Q: What does r²SCAN+rVV10 give for Cs2HgSnTe4 in C2/c?
A: The ρ is 5.32 g/cm³, the decomposition energy ΔEd (compound minus competing phases) is 16 meV per atom and the E_coh is 2.69 eV per atom.

Task: estimate the r²SCAN result for CaLaC4 in P4/mmm.
Answer: net magnetization 0.00 μB/atom

Task: estimate the r²SCAN result for the VW3(100) surface in Pm-3n.
Answer: WF 4.38 eV

Q: What does r²SCAN give for ZnIn2GeP4 in I-42m?
A: The ρ is 4.49 g/cm³, the decomposition energy ΔEd (compound minus competing phases) is 30 meV per atom and the E_coh is 3.27 eV per atom.

Q: What does r²SCAN+rVV10 give for CdInAlS4 in Imma?
A: The atomic volume is 21.2 Å3/atom.

Q: What does a model fitted to full electron-phonon transport (PBEsol, on bands fitted to HSE06's) give for spinel magnesium gallium oxide (carriers: electrons)?
A: The maximum n-type power factor (direction-averaged, from a model fitted to full matrix elements) is 6.1 μW/(cm K²).

Task: estimate the r²SCAN result for TlAuGeTe3 in Cmcm.
Answer: E_f -0.07 eV per atom

Task: estimate the r²SCAN result for MgPd3B in Pnma.
Answer: net magnetization 0.00 μB/atom

Task: estimate the r²SCAN result for CuGaSi2As4 in I-4.
Answer: ρ 4.83 g/cm³, decomposition energy ΔEd (compound minus competing phases) -13 meV per atom and E_coh 3.65 eV per atom

Task: estimate the r²SCAN+rVV10 result for the Cs3AlSb2(100) surface in P2_1/c.
Answer: ionisation energy 1.90 eV

Q: What does r²SCAN+rVV10 give for CdAs2 (cadmium diarsenide) in I4_122?
A: The lattice thermal conductivity along the a axis at 300 K from the Boltzmann transport equation with r2SCAN is 2.72 W/mK, the lattice thermal conductivity along the b axis at 300 K (BTE, r2SCAN) is 2.72 W/mK, the κL along c at 300 K (r2SCAN-BTE) is 5.51 W/mK, the Λ at κ_cum/κL = 0.5 (r2SCAN phonon BTE, 300 K) is 62.6 nm, the isotopically pure average lattice thermal conductivity at 300 K (r2SCAN, BTE) is 3.67 W/mK and the r2SCAN BTE 4ph share of heat-carrying phonon scattering at T = 300 K is 11.4 %.

Task: estimate the r²SCAN result for LiRu7N in Cmc2_1.
Answer: net magnetization 0.00 μB/atom

Task: estimate the r²SCAN+rVV10 result for NaGaSb4 in Pnma.
Answer: ρ 5.33 g/cm³, decomposition energy ΔEd (compound minus competing phases) 2 meV per atom and E_coh 2.77 eV per atom

Q: What does r²SCAN give for the Cu4Si5S8(110) surface in I-4?
A: The surface formation energy is 0.20 J/m2.

Q: What does r²SCAN give for ZnGaON in Pmc2_1?
A: The ρ is 5.89 g/cm³ and the E_coh is 4.10 eV per atom.

Task: estimate the Boltzmann equation in PET-MAD, on a structure that the potential relaxed and DFT didn't result for LuVIr2Sb2 in P-4m2 (temperature: 300).
Answer: MLIP-BTE fraction of phonon thermal conductivity arising from intermode tunneling at 300 K 2.94 %, Γ_4ph/Γ_total of heat-carrying modes (300 K, BTE, ML potential) 11.8 %, MFP below which phonons contribute 50% of κ_lat at 300 K (ML potential, BTE) 20.0 nm, κ_lat (a axis, 300 K, MLIP-BTE) 3.88 W/mK, MLIP-based phonon thermal conductivity in the b direction at 300 K from Boltzmann transport theory 3.88 W/mK and c-axis lattice thermal conductivity at 300 K from the Boltzmann transport equation with a machine-learned potential 2.52 W/mK

Task: estimate the r²SCAN result for Ba2ZnF6 in I4/mmm.
Answer: net magnetization 0.00 μB/atom

Q: What does r²SCAN+rVV10 with independent particles and HSE06's gap, at long wavelengths give for Mg2Zn5Al2O14H14Br4Cl2F4 in P1?
A: The zero-frequency birefringence at the independent-particle level is 0.469 and the static refractive index in the independent-particle approximation is 1.76.

Task: estimate the anisotropic Eliashberg theory in r²SCAN result for Li3Pd2CuH9 in P-3m1 (spin-orbit: if heavy).
Answer: r2SCAN superconducting critical temperature from the anisotropic Eliashberg equations with any spin–orbit coupling (SOC) correction applied 10.2 K

Q: What does r²SCAN+rVV10 give for Cs2SnGeTe4 in P2_1/c?
A: The B0 is 14 GPa.

Q: What does r²SCAN give for the (100) surface of RhTaO4 in I41md?
A: The ionisation energy is 6.36 eV.

Q: What does r²SCAN+rVV10 give for Hf(SeO3)2 (hafnium(IV) selenite) in R-3?
A: The B0 is 19 GPa.

Q: What does r²SCAN give for Li2Cd3Cl8 in C2/m?
A: The B0 is 28 GPa.

Task: estimate the GGA-PBEsol result for ZrN in P63/mmc.
Answer: atomic volume 11.8 Å3/atom
As measured, ZrN (Fm-3m) has a volume of 11.99 Å³/atom (diffraction).